Computed values

We ran PBE+D3(BJ) on Ga4TeSe2S (P3m1) (P3m1 order with 12% unlike pairs) and found that its density ρ is 4.967 g/cc, its average nearest-neighbor distance ⟨dNN⟩ is 2.467 Å, its lattice parameter a is 3.812 Å and its unit-cell parameter c is 31.69 Å.

When tetragonal NbSn2InO6 (#123) is calculated with DFT (PBEsol), the density ρ is 6.625 g/cc, the average nearest-neighbor distance ⟨dNN⟩ is 2.142 Å, the lattice parameter a is 4.068 Å, the unit-cell parameter c is 8.196 Å and the mean bond length between the Sn site and its 12 nearest neighbours is 2.895 Å.

When trigonal ReTaS2Se2 (#156) is calculated with PBE+D3(BJ), the density ρ is 8.594 g/cc, the average nearest-neighbor distance ⟨dNN⟩ is 2.468 Å, the lattice parameter a is 3.315 Å, the unit-cell parameter c is 11.96 Å and the mean bond length between the Re site and its 6 nearest neighbours is 2.458 Å.

When rhombohedral AlLuSc2O6 (#146) is calculated with DFT (PBE), the density ρ is 5.628 g/cc, the average nearest-neighbor distance ⟨dNN⟩ is 2.006 Å, the lattice parameter a is 5.331 Å, the unit-cell parameter c is 13.95 Å and the mean bond length between the Sc site and its 6 nearest neighbours is 2.144 Å.

When orthorhombic Al2GeO5 (#62) is calculated with DFT (PBEsol), the density ρ is 3.894 g/cc, the average nearest-neighbor distance ⟨dNN⟩ is 1.757 Å, the lattice parameter a is 7.807 Å, the unit cell dimension b is 5.907 Å, the unit-cell parameter c is 7.641 Å and the mean bond length between the Ge site and its 4 nearest neighbours is 1.753 Å.

We ran DFT (PBE) on tetragonal AlRuLa2O6 (#123) (remark: doubtful) and found that its density ρ is 7.068 g/cc, its lattice parameter a is 5.542 Å and its mean bond length between the Ru site and its 6 nearest neighbours is 1.997 Å.

We ran PBE+D3(BJ) on CuYCl4 (P2/m) and found that its density ρ is 3.390 g/cc, its average nearest-neighbor distance ⟨dNN⟩ is 2.576 Å, its lattice parameter a is 5.974 Å, its unit cell dimension b is 3.825 Å, its unit-cell parameter c is 6.339 Å and its lattice angle β of the conventional cell is 95.69 deg.

When trigonal NbTa2N3 (#164) is calculated with DFT (PBEsol), the density ρ is 12.97 g/cc, the average nearest-neighbor distance ⟨dNN⟩ is 2.214 Å, the lattice parameter a is 2.896 Å and the unit-cell parameter c is 17.52 Å.

We ran DFT (PBEsol) on VMoH (Cm) and found that its density ρ is 7.982 g/cc, its average nearest-neighbor distance ⟨dNN⟩ is 1.778 Å, its lattice parameter a is 4.435 Å, its unit cell dimension b is 3.118 Å, its unit-cell parameter c is 4.451 Å and its lattice angle β of the conventional cell is 90.37 deg.

We ran PBE+D3(BJ) on hexagonal WTiS2Se2 (#187) and found that its density ρ is 6.624 g/cc, its average nearest-neighbor distance ⟨dNN⟩ is 2.480 Å, its lattice parameter a is 3.291 Å, its unit-cell parameter c is 12.13 Å and its mean bond length between the W site and its 6 nearest neighbours is 2.536 Å.

Experimentally, IrNbSi (Pnma) has a = 6.413, b = 3.795, c = 7.277 Å (diffraction, on the paper's own axes). When orthorhombic IrNbSi (#62) is calculated with DFT (PBEsol), the density ρ is 11.85 g/cc, the average nearest-neighbor distance ⟨dNN⟩ is 2.485 Å, the lattice parameter a is 6.394 Å, the unit cell dimension b is 3.781 Å, the unit-cell parameter c is 7.263 Å and the mean bond length between the Nb site and its 15 nearest neighbours is 2.947 Å.

When orthorhombic Ni2Co3Fe3 (#47) is calculated with DFT (PBEsol), the density ρ is 8.942 g/cc, the average nearest-neighbor distance ⟨dNN⟩ is 2.451 Å, the lattice parameter a is 3.441 Å, the unit cell dimension b is 3.508 Å, the unit-cell parameter c is 7.104 Å and the mean bond length between the Ni site and its 12 nearest neighbours is 2.475 Å.

We ran DFT (LDA) on orthorhombic TiHfSi2 (#47) and found that its density ρ is 7.702 g/cc, its average nearest-neighbor distance ⟨dNN⟩ is 2.659 Å, its lattice parameter a is 3.701 Å, its unit cell dimension b is 3.820 Å, its unit-cell parameter c is 4.309 Å and its mean bond length between the Hf site and its 12 nearest neighbours is 2.793 Å.

We ran DFT (PBEsol) on tetragonal Al2YInN4 (#111) and found that its density ρ is 4.901 g/cc, its average nearest-neighbor distance ⟨dNN⟩ is 1.996 Å, its lattice parameter a is 4.675 Å, its unit-cell parameter c is 4.864 Å and its mean bond length between the Y site and its 4 nearest neighbours is 2.198 Å.

When orthorhombic NbScLa2O7 (#40) is calculated with DFT (LDA), the density ρ is 6.070 g/cc, the average nearest-neighbor distance ⟨dNN⟩ is 2.055 Å, the lattice parameter a is 7.514 Å, the unit cell dimension b is 7.308 Å, the unit-cell parameter c is 10.52 Å and the mean bond length between the Sc site and its 7 nearest neighbours is 2.254 Å.

We ran DFT (PBEsol) on rhombohedral SbBN2 (#160) and found that its density ρ is 6.372 g/cc, its average nearest-neighbor distance ⟨dNN⟩ is 1.725 Å, its lattice parameter a is 2.879 Å, its unit-cell parameter c is 17.49 Å and its mean bond length between the Sb site and its 4 nearest neighbours is 2.240 Å.

When tetragonal FeNiLi2O4 (#119) is calculated with DFT (PBE), the density ρ is 4.674 g/cc, the average nearest-neighbor distance ⟨dNN⟩ is 1.938 Å, the lattice parameter a is 4.070 Å, the unit-cell parameter c is 8.252 Å and the mean bond length between the Ni site and its 6 nearest neighbours is 2.003 Å.

When Ti3WC4 (Pm-3m) is calculated with DFT (PBEsol), the density ρ is 7.866 g/cc, the average nearest-neighbor distance ⟨dNN⟩ is 2.148 Å, the lattice parameter a is 4.296 Å and the mean bond length between the Ti site and its 6 nearest neighbours is 2.148 Å.

We ran DFT (PBEsol) on trigonal ZrHf2O6 (#164) and found that its density ρ is 9.352 g/cc, its average nearest-neighbor distance ⟨dNN⟩ is 2.183 Å, its lattice parameter a is 3.571 Å, its unit-cell parameter c is 8.749 Å and its mean bond length between the Zr site and its 8 nearest neighbours is 2.192 Å.

We ran DFT (PBE) on Pt3IrSi4 (Pm) and found that its density ρ is 12.24 g/cc, its average nearest-neighbor distance ⟨dNN⟩ is 2.426 Å, its lattice parameter a is 5.552 Å, its unit cell dimension b is 3.610 Å, its unit-cell parameter c is 6.022 Å and its lattice angle β of the conventional cell is 90.37 deg.

We ran DFT (PBE) on tetragonal Zn4MgS5 (#119) and found that its density ρ is 3.573 g/cc, its average nearest-neighbor distance ⟨dNN⟩ is 2.372 Å, its lattice parameter a is 3.882 Å, its unit-cell parameter c is 27.52 Å and its mean bond length between the Mg site and its 4 nearest neighbours is 2.443 Å.

We ran DFT (PBE) on rhombohedral SnAl2MgO6 (#155) and found that its density ρ is 4.939 g/cc, its average nearest-neighbor distance ⟨dNN⟩ is 1.928 Å, its lattice parameter a is 5.143 Å, its unit-cell parameter c is 12.90 Å and its mean bond length between the Sn site and its 3 nearest neighbours is 1.995 Å.

We ran DFT (PBE) on orthorhombic Ni2RuIrZr2Si4 (#21) and found that its density ρ is 7.955 g/cc, its average nearest-neighbor distance ⟨dNN⟩ is 2.453 Å, its lattice parameter a is 5.409 Å, its unit cell dimension b is 10.08 Å, its unit-cell parameter c is 5.404 Å and its mean bond length between the Ir site and its 4 nearest neighbours is 2.360 Å.

When Ta0.5Hf0.5C (alloy, rock salt, Fm-3m) is measured, the density is 13.6 g/cm³ (X-ray diffraction). When tetragonal TaHfC2 (#123) is calculated with DFT (PBEsol), the density ρ is 13.83 g/cc, the average nearest-neighbor distance ⟨dNN⟩ is 2.255 Å, the lattice parameter a is 3.196 Å, the unit-cell parameter c is 4.510 Å and the mean bond length between the Hf site and its 6 nearest neighbours is 2.258 Å.